DFT results

## YPd2Sn (space group Fm-3m), at 5 GPa
r2SCAN+SOC results
volume: 18.5 Å³/atom
expt.: YPd2Sn (Fm-3m) at ambient pressure: volume = 18.96 Å³/atom (diffraction)

## KTlCd2F4Cl2 (space group I4mm), at 1 GPa
DFT (PBEsol) results
remark: without LO-TO splitting
highest zone-center phonon: 431 cm-1

## fluorite-type PtSn2 (space group Fm-3m), +2% biaxial strain in the (111) plane, other dimensions held
r2SCAN+SOC results
density of states within about 0.2 eV of the Fermi level: 0.340 states/eV per atom
mean Fermi velocity: 8.437 10⁵ m/s
energy relative to the unstrained cell: 12.39 meV/atom
mean in-plane stress, positive in tension: 4.188 GPa

## Ag2RaSiS4 (space group I-42m)
PET-MAD-S 1.6 (machine-learned potential) results
remark: without LO-TO splitting
highest zone-center phonon: 485 cm-1

## Au2AgZn (space group Cmmm)
r2SCAN meta-GGA results
calculated band gap: 0.00 eV

## MnNb2Rh3 (space group P4/mmm)
SevenNet-l3i5 (machine-learned potential) results
remark: not the ground state; doubtful: it relaxed to a cell whose proportions differ from the given one's by over 8%
formation energy: -0.33 eV/atom

## VNb5N6 (space group P-62m)
r2SCAN meta-GGA results
density of states within about 0.4 eV of the Fermi level: 0.223 states/eV per atom

## MgGa4As4Se (space group R3m)
HSE06 hybrid DFT results
volume: 23.6 Å³/atom

## LiSr2AgAs2 (space group P-6m2), same cell size and shape as LiSr2AgP2
HSE06 hybrid DFT results
calculated band gap: 1.09 eV

## 2H delafossite AuAlO2
HSE06 hybrid DFT results
calculated smallest direct gap: 2.658 eV

## Fe4HfSi3 (space group P4/mmm)
DFT (PBEsol) results
formation energy: -0.61 eV/atom

## VCrO2 (space group R-3m), same cell size and shape as VMoO2
DFT (PBEsol) results
lowest optical phonon at the zone centre (negative if imaginary): 149.5 cm⁻¹